The (001) surface of Ti3CN2 (Cmcm) (8.5 Å film) was studied in HISS, where its computed VBM–CBM gap equals 0.00 eV. Within PBEsol, a neutral antimony vacancy (V_Sb) (site 2 of 2) in Sn2Sb2Te5 (Cm, No. 8) (36-atom supercell, referenced to the pure elements) (remark: doubtful) is found to have a formation energy E_f of 1.04 eV. InAl2P2As (010) (Cm, No. 8) (10.0 Å thick) was studied in LAK, where its EA equals 4.14 eV. Tl substituting for In in InGaSn2 (P4/mmm) (1 in 8) was studied in PBEsol (remark: doubtful: the cells may differ in a second way, such as a distortion that only some of them made, so their differences needn't come from the stated change), where its DOS near EF (about ±0.4 eV) equals 0.477 states/eV per atom. A bismuth-on-tin substitution (Bi_Sn) in BeCu2SnSe4 (I-4, No. 82) (1/4 substitution) was studied in HSE06 (remark: doubtful: it includes the strain energy of another functional's geometry), where its energy of substitution equals 1.44 eV. A beryllium-on-palladium substitution (Be_Pd) in L12 FePd3 (1/24 substitution) was studied in r²SCAN+rVV10 (remark: doubtful: it includes the strain energy of another functional's geometry), where its energy of substitution equals -0.16 eV. Within r²SCAN+D3(BJ)+SOC, Mg2YAg (110) (F-43m, No. 216) (7.4 Å thick) is found to have an electron work function of 3.62 eV. A rhodium-on-gallium substitution (Rh_Ga) (6-fold site) in beta-gallium oxide (1/12 substitution) was studied in HSE06, where its computed largest eigenvalue gap in the neighborhood of the Fermi level equals 3.173 eV and its computed E_LUMO − E_HOMO equals 3.173 eV. Measurements on undoped Ga2O3 (beta, monoclinic, C2/m) find a band gap of 4.6 eV (powder, 300 K, diffuse reflectance). A neutral titanium vacancy (V_Ti) (site 1 of 2) in Ti4InGeC2 (P-6m2, No. 187) (cell size N_atoms = 32) was studied in HSE06 (remark: doubtful: the average over energy may be far from the value at the Fermi level itself, and can even change the other way), where its DOS near EF (about ±0.4 eV) equals 0.293 states/eV per atom. Within PBEsol, the (110) surface of WAs (I41md) (5.9 Å film) is found to have a DOS near EF (about ±0.2 eV) of 0.634 states/eV per atom. Within r²SCAN, a bromine-on-chlorine substitution (Br_Cl) in Cs2NbClI5 (I4mm, No. 107) (1/4 substitution) is found to have an energy of substitution of 0.37 eV. MgB4 (Pnma) was studied in PBEsol, where its cell parameter a equals 5.435 Å, its unit-cell edge length b equals 4.380 Å and its unit-cell edge length c equals 7.421 Å. Measurements on it find a = 5.464, b = 4.428, c = 7.472 Å (diffraction, on the paper's own axes). The (100) surface of Ti2Co3Al (Cmmm) (8.2 Å film) was studied in N12, where its magnetization M equals 0.00 μ_B/atom. ZrTi2InB (P2/m) was studied in r²SCAN, where its DOS near EF (about ±0.4 eV) equals 0.642 states/eV per atom. Within r²SCAN, a neutral silicon vacancy (V_Si) (site 1 of 5) in Zr2Ti6Si7Ge (Cm, No. 8) (32-atom supercell, referenced to the pure elements) is found to have a formation energy E_f of 2.67 eV. A (11-20)-oriented surface of calcium nitride chloride (Ca2NCl) (P6_3/mmc, No. 194) (9.0 Å thick) was studied in r²SCAN, where its E_surf equals 1.04 J m⁻². Pb3ZnSTe3 (Amm2, No. 38) was studied in HSE06, where its cell volume per atom equals 32.5 Å³/atom. Within TASK, a neutral H interstitial in Ca2Ir3Si (R-3m) (24-atom cell) is found to have a DOS near EF (about ±0.4 eV) of 0.471 states/eV per atom. Within r²SCAN, a neutral arsenic vacancy (V_As) (site 1 of 6) in Ga8PAs6Sb (Pm, No. 6) (cell size N_atoms = 32) is found to have a mean outward displacement of first-shell atoms from the defect site of -0.209 Å and a largest atomic shift in the host crystal of 0.870 Å. Ag substituting for Ni in SrNiAl2 (R3m) (12.5% Ag) was studied in r²SCAN, where its cell parameter a equals 4.271 Å, its unit-cell edge length c equals 17.11 Å, its average of the 6 shortest interatomic distances from the doping site equals 2.642 Å and its atomic volume change ΔΩ/Ω0 equals 1.568 %. Within r²SCAN, strontium metaniobate (SrNb2O6) (C2/m, No. 12) is found to have a Voigt–Reuss–Hill shear modulus of 47.58 GPa, a Hill-averaged Young's modulus of 122.7 GPa, a Poisson's ratio from the Hill-averaged bulk and shear moduli of 0.289, a longitudinal wave velocity of the polycrystalline aggregate of 5.886 km s⁻¹, a transverse elastic wave velocity in the polycrystal of 3.208 km s⁻¹ and a Debye characteristic temperature from elastic data of 434.5 K. Within PBEsol, ordered Zn0.2Cd0.8Se (I-4, No. 82) is found to have a direction-averaged hole mass mh (harmonic mean) of 0.148 m₀ and a median energy of optical excitations of 4.457 eV. Nb5Te4 (I4/m) was studied in r²SCAN, where its cell volume per atom equals 22.2 Å³/atom. In the lab, it shows a volume of 21.63 Å³/atom (diffraction). A neutral Cd vacancy (site 1 of 2) in MgCd2S3 (P3m1) (24-atom cell) was studied in r²SCAN, where its mean outward displacement of first-shell atoms from the defect site equals 0.070 Å and its largest atomic shift in the host crystal equals 0.219 Å. CaPt3P (100) (I4mm, No. 107) (4.0 Å thick) was studied in HSEsol+SOC (remark: doubtful: it includes the strain energy of another functional's geometry), where its E_surf equals 1.32 J m⁻². Sn substituting for Al (next to 4 P) in Al4P3As (P-4m2) (1 in 16) was studied in optB86b-vdW, where its computed largest eigenvalue gap in the neighborhood of the Fermi level equals 1.354 eV and its computed E_LUMO − E_HOMO equals 0.000 eV. Within r²SCAN, a hafnium-on-strontium substitution (Hf_Sr) in cubic perovskite strontium metasilicate (1/8 substitution) (remark: doubtful) is found to have a total spin magnetic moment of the cell of 0.222 μB and a maximum local spin moment of 0.019 μB. Within HLE17, rhombohedral indium oxide (0001) (4.9 Å thick) is found to have a computed VBM–CBM gap of 2.01 eV. In the lab, bulk In2O3 (corundum type, R-3c) shows a band gap of 3.0 eV (approximate). Within HISS, a gallium-on-indium substitution (Ga_In) in Ca2OsInO6 (P2_1/c, No. 14) (1/4 substitution) (remark: not the ground state) is found to have a computed largest eigenvalue gap in the neighborhood of the Fermi level of 3.023 eV, a computed E_LUMO − E_HOMO of 3.023 eV, a total spin magnetic moment of the cell of 12 μB and a maximum local spin moment of 1.763 μB. The (100) surface of HfPtZn (Cmcm) (8.6 Å film) was studied in SG4 (remark: doubtful: it includes the strain energy of another functional's geometry), where its E_surf equals 2.12 J m⁻². Ba2SnBiO6 (Fm-3m, No. 225) was studied in PBEsol, where its DOS near EF (about ±0.4 eV) equals 0.103 states/eV per atom. Within SevenNet-l3i5 (machine-learned potential), ordered LaP0.8As0.2 (001) (Immm, No. 71) (10.6 Å thick) is found to have an E_surf of 1.15 J m⁻².